First-principles data

At the HSE06 level, grossular garnet Ca3Al2Si3O12 shows a theoretical bandgap of 7.06 eV.
According to r2SCAN+rVV10, Cu3ZnScTe4 (P-43m) has a net magnetization of 0.00 μB per atom.
At the r2SCAN level, TaMo (Pm-3m) shows a net magnetization of 0.00 μB per atom.
At the r2SCAN level, interstitial Ag in Lu3ScCr6O24 (C2) (remark: may include the filling of a band) shows an Ag binding energy (one added atom) of 0.05 eV.
Experiment gives HgWO4 (monoclinic, C2/c) a density of 9.212 g/cm³. At the r2SCAN+rVV10 level, HgWO4 (Pbcn) shows a theoretical density of 8.97 g/cm^3, an energy relative to the most stable decomposition products of -33 meV/atom and a cohesive energy per atom of 5.16 eV per atom.
According to HSE06, Bi12Ta3ReO28 (P1) has a volume of 15.0 Å3/atom.
At the r2SCAN level, CsTa2Se4 (Pmm2) shows a modulus of rigidity of 22 GPa and a Young modulus of 57 GPa.
According to r2SCAN+rVV10, LaSb3Se6 (P2_1/m) has a formation enthalpy of -0.80 eV per atom.
At the r2SCAN level, CuSiB6 (010) (Cmce) shows a γ_surf of 2.16 J m⁻².
At the r2SCAN level, CsLuO2 (R-3m) shows a volume of 17.7 Å3/atom.
At the r2SCAN+rVV10 level, LaOs2B2 (10-11) (P6_222) shows an E_vac − EF of 3.15 eV.
According to HSE06, ordered Ga0.2Al0.8N (I-4) has a theoretical min. direct gap of 4.90 eV and a bandgap calculated with spin–orbit coupling (SOC) of 4.59 eV.
According to r2SCAN, ScZrGe2 (Cmcm) has a mean formation energy of a set of vacancies of 2.19 eV.
According to r2SCAN, the (010) surface of Cs2HfW2TeO12 (C2/m) has a γ_surf of 1.03 J m⁻².
At the r2SCAN+rVV10 level, SnGe2S3 (P2_1/m) shows a theoretical density of 4.49 g/cm^3, an energy relative to the most stable decomposition products of 29 meV/atom and a cohesive energy per atom of 3.80 eV per atom.
At the r2SCAN+rVV10 level, Al15GeTe8S16 (Cm) shows a theoretical density of 3.30 g/cm^3, an energy relative to the most stable decomposition products of 40 meV/atom and a cohesive energy per atom of 4.19 eV per atom.
At the r2SCAN level, Be2TeSe (Pna21) shows a theoretical density of 4.70 g/cm^3, an energy relative to the most stable decomposition products of 32 meV/atom and a cohesive energy per atom of 3.77 eV per atom.
At the r2SCAN+rVV10 level, antiperovskite Ba3SnO (211) (Pm-3m) shows an E_vac − EF of 2.15 eV.
According to G0W0@r2SCAN, BaAlON (Cmce) has a theoretical G0W0 band gap of 3.60 eV.
At the HSE06 level, Li3TlGa2O6 (Pc) shows a theoretical min. direct gap of 2.67 eV and a bandgap calculated with spin–orbit coupling (SOC) of 2.68 eV.
At the r2SCAN level, Sc3WRu4 (R-3m) shows a bulk modulus B0 of 192 GPa.
According to r2SCAN, Ta3W2AuSb (I4/mmm) has a theoretical density of 15.27 g/cm^3, a cohesive energy per atom of 6.61 eV per atom and a density of states at the Fermi energy of 0.604 per eV per atom.
Experiment gives Sr2CaWO6 (P21/c) a highest zone-centre phonon of 818 cm⁻¹ (powder, Raman). At the HSE06 level, monoclinic Sr2CaWO6 (remark: without LO-TO splitting) shows an ω_max(Γ) of 832 cm-1.
At the r2SCAN level, WRu3 (P-6m2) shows a bulk modulus B0 of 327 GPa.
According to r2SCAN, Li24CuZn7P4 (P3m1) has a theoretical density of 2.69 g/cm^3, an energy relative to the most stable decomposition products of 45 meV/atom, a cohesive energy per atom of 2.22 eV per atom and a density of states at the Fermi energy of 0.16 per eV per atom.
According to r2SCAN, Cs2Y6Ge5Se7 (P1) has a volume of 29.7 Å3/atom.
According to r2SCAN+rVV10, ThMo6S8 (R-3) has a modulus of rigidity of 62 GPa and a Young modulus of 158 GPa.
At the r2SCAN+U level, BaNdFeO4 (Pnma) shows a modulus of rigidity of 59 GPa and a Young modulus of 153 GPa.
According to RPBE, Y3Mn2Co4 (103) (I4_1/amd) (remark: on (103), with the saddle 1.04 eV below the gas) has an Ea(N2(g) dissociative adsorption, RPBE) of 0.00 eV.
According to r2SCAN, Li3Ca3Y3Mg17Zn3 (R3m) (no spin) has a formation enthalpy of -0.11 eV per atom.
At the r2SCAN+rVV10 level, Sc5Te4Se4 (C2/m) shows a theoretical density of 5.06 g/cm^3, an energy relative to the most stable decomposition products of 78 meV/atom, a cohesive energy per atom of 4.80 eV per atom and a density of states at the Fermi energy of 0.24 per eV per atom.
At the r2SCAN level, Cu9Ta8O24 (C2/m) shows a formation enthalpy of -2.18 eV per atom.